First-principles data

## hexagonal TaNb$_{5}$N$_{6}$ (P$\bar{6}$2m), (10$\bar{1}$0) facet, slab thickness = 13.3 Å
r2SCAN meta-GGA results
E$_{surf}$: 3.20 J m⁻²

## Sb2SSeTe, neutral Te vacancy (6-fold site) in a sheet, 20-atom cell, from the pure elements
revPBE results
remark: doubtful: it includes the strain energy of another functional's geometry
energy of formation: 0.95 eV

## tetragonal SiGe$_{5}$N$_{8}$ (I$\bar{4}$)
PET-OMAD-S+D3(BJ) (machine-learned potential) results
ΔH$_{f}$: -0.41 eV per atom

## In5P3As2 (R3m), (11-20) surface, 8.4 Å film
GGA-PBEsol results
E$_{surf}$: 0.60 J m⁻²

## In2SbBi (P21/m), (010) surface, 9.7 Å film
DFT-LDA results
work function Φ: 4.33 eV

## rhombohedral ScGaN$_{2}$ (R$\bar{3}$m)
GGA-PBEsol results
unit-cell edge length a: 3.105 Å
lattice constant c: 14.75 Å
mass density: 5.771 g/cc
avg. NN distance r$_{NN}$: 2.161 Å
closest atom–atom distance: 2.149 Å

## MgZnO2 (P3m1)
HSE06 hybrid DFT results
calculated E$_{g}$ (direct): 3.505 eV
experimental value: MgZnO2 (alloy, P63mc): band gap 4.5 eV (film)

## B27 titanium monosilicide, (100) facet, slab thickness = 9.8 Å
GGA-PBE results
DOS near E$_{F}$ (about ±0.2 eV): 0.588 states/eV per atom

## orthorhombic HfV$_{3}$ (Cmmm)
GGA-PBEsol results
DOS near E$_{F}$ (about ±0.2 eV): 1.526 states/eV per atom

## orthorhombic TaNb$_{2}$C$_{3}$ (Immm), (010) facet, slab thickness = 4.4 Å
GGA-PBEsol results
DOS near E$_{F}$ (about ±0.2 eV): 0.386 states/eV per atom

## orthorhombic CsCuO$_{2}$ (Cmcm)
GGA-PBEsol results
remark: doubtful
calculated energy gap between occupied and unoccupied states: 0.911 eV

## orthorhombic Ta$_{3}$Ge$_{4}$Si$_{2}$ (C222), (001) facet, slab thickness = 20.0 Å
GGA-PBEsol results
E$_{surf}$: 2.00 J m⁻²

## Nb$_{2}$CSn MAX phase, C-site Cl ($\mathrm{Cl_{C}}$), 1 out of 8
r2SCAN meta-GGA results
DOS near E$_{F}$ (about ±0.4 eV): 0.520 states/eV per atom

## L10 PtZn, (110) facet, slab thickness = 12.2 Å
MACE-MPA-0 (machine-learned potential) results
E$_{surf}$: 1.46 J m⁻²

## Sb$_{2}$SeTe$_{2}$, two-dimensional structure, in-plane strain ε$_{xx}$ = ε$_{yy}$ = +0.75%
GGA-PBE results
remark: doubtful
IP: 5.47 eV

## cubic tin difluoride (SnF$_{2}$) (Fm$\bar{3}$m), (111) facet, slab thickness = 13.4 Å
HSE06@PBE results
calculated E$_{g}$ (direct): 4.769 eV

## orthorhombic Ta$_{2}$NbP$_{3}$ (Amm2), (010) facet, slab thickness = 8.2 Å
GGA-PBEsol results
remark: doubtful: the cell's symmetry or starting geometry may have kept it from a lower structure
avg. NN distance r$_{NN}$: 2.474 Å
vertical distance between the film's topmost and bottommost nuclei: 6.710 Å
closest atom–atom distance: 2.437 Å

## monoclinic LiGeSiN$_{3}$ (Cm)
GGA-PBE results
ε$_{s}$: 9.5

## CaF2, (010) film, about 8 Å thick, with Cl for the outermost F
PBE0@PBE results
IP: 8.22 eV

## hexagonal InCu$_{2}$Sb (P$\bar{6}$m2)
GGA-PBE results
elastic stiffness coefficient c$_{13}$: 47.57 GPa
elastic stiffness coefficient c$_{33}$: 138.5 GPa
elastic stiffness coefficient c$_{44}$: 41.55 GPa
ν$_{VRH}$: 0.324
polycrystalline longitudinal sound velocity: 3.889 km s⁻¹
polycrystalline transverse sound velocity: 1.983 km s⁻¹

## K2AgVS4 (Fddd)
SevenNet-l3i5 (machine-learned potential) results
ΔH$_{f}$: -0.97 eV per atom

## Zr$_{3}$Al, (111) slab, approximately 8 Å thick
GGA-PBEsol results
work function Φ: 4.09 eV

## GeS2 (P42/nmc), sheet, 2 layers
r2SCAN meta-GGA results
conduction band minimum below the vacuum level: 4.21 eV

## BiSbSeTe2 (C2/m)
PET-OMAD-S+D3(BJ) (machine-learned potential) results
lowest Γ-point phonon frequency excluding acoustic modes (imaginary reported as negative): 42.95 cm-1

## D022 vanadium trialuminide (I4/mmm)
GGA-PBEsol results
remark: doubtful
DOS near E$_{F}$ (about ±0.2 eV): 0.214 states/eV per atom

## FeCoNi (I4mm)
EAM (force field) results
modulus of rigidity (Hill average): 56.20 GPa
Young's modulus (Voigt–Reuss–Hill average): 150.4 GPa
elastic stiffness coefficient c$_{11}$: 264.7 GPa
elastic stiffness coefficient c$_{12}$: 60.36 GPa
elastic stiffness coefficient c$_{13}$: 143.2 GPa
elastic stiffness coefficient c$_{33}$: 173.9 GPa
experimental value: FeCoNi (alloy, Fm-3m): shear modulus 65 GPa (isotropic average from single-crystal sound velocities), Young's modulus 174 GPa (isotropic average from single-crystal sound velocities)

## Cd4SSeTe2 (R3m), aluminum incorporated on the cadmium sublattice (Al_Cd) (next to 3 Se and 1 Te), on 1 of 16 sublattice sites
DFT-LDA results
remark: doubtful: it includes the strain energy of another functional's geometry
substitution energy: 0.28 eV

## rhombohedral strontium nitride fluoride (Sr$_{2}$NF) (R$\bar{3}$m)
GGA-PBE results
CBM effective mass: 0.33 m₀

## monoclinic Al$_{13}$Os$_{4}$ (C2/m)
GGA-PBEsol results
DOS near E$_{F}$ (about ±0.4 eV): 0.253 states/eV per atom

## monoclinic Pt$_{2}$GeSi (Cm)
GGA-PBEsol results
DOS near E$_{F}$ (about ±0.4 eV): 0.253 states/eV per atom

## HfSnS4 (Imma), (110) surface, 5.1 Å film
GGA-PBEsol results
conduction band minimum below the vacuum level: 4.89 eV

## beta-H$_{2}$NiO$_{2}$, two-dimensional structure, 1L nanosheet
DFT-LDA results
conduction band minimum below the vacuum level: 1.11 eV